Calculated properties

Task: estimate the MACE-MPA-0+D3(BJ) (machine-learned potential) result for TiMg2GeO6 (R3).
Answer: formation energy per atom -2.76 eV/atom

Task: estimate the GGA-PBE result for cubic tungsten(VI) oxide (remark: doubtful: it includes the strain energy of another functional's geometry).
Answer: total-energy difference E − E_P6/mmm -2.13 meV per atom

Q: What does SevenNet-l3i5 (machine-learned potential) give for TaBiSn2O6 (Fm-3m)?
A: The softest optical mode frequency at q = 0 (negative if unstable) is -219.7 cm-1.

Q: What does GLLB-SC give for cubic SrSnO3 (Pm-3m)?
A: The electron effective mass is 0.26 m₀.

Task: estimate the rev-vdW-DF2 result for CdCl2-type NiCl2 (R-3m) (-1% biaxial strain in the (0001) plane).
Answer: maximum local spin moment 1.418 μB, strain energy per atom 1.833 meV per atom and average in-plane stress (tensile positive) -1.246 GPa
Experiment gives unstrained NiCl2 (R-3m) an ordered moment of 2.11 μB (for Ni).

Task: estimate the PW91 result for Ti3Co2NiSi3 (Amm2) (+3% uniaxial strain along [100]).
Answer: electronic DOS in a window of about ±0.2 eV centered on the Fermi energy 0.708 states/eV per atom

Task: estimate the r²SCAN result for Sn3VS7Se (P3m1) ((0001) biaxial strain, ε∥ = +2%, ε⊥ = 0).
Answer: net spin moment 0.08 μ_B/atom

Task: estimate the HSE result for rutile hafnia.
Answer: calculated lowest direct bandgap 5.637 eV
Experimentally, HfO2 (monoclinic, P21/c) has a smallest direct gap of 5.61 eV (powder, 300 K, diffuse reflectance).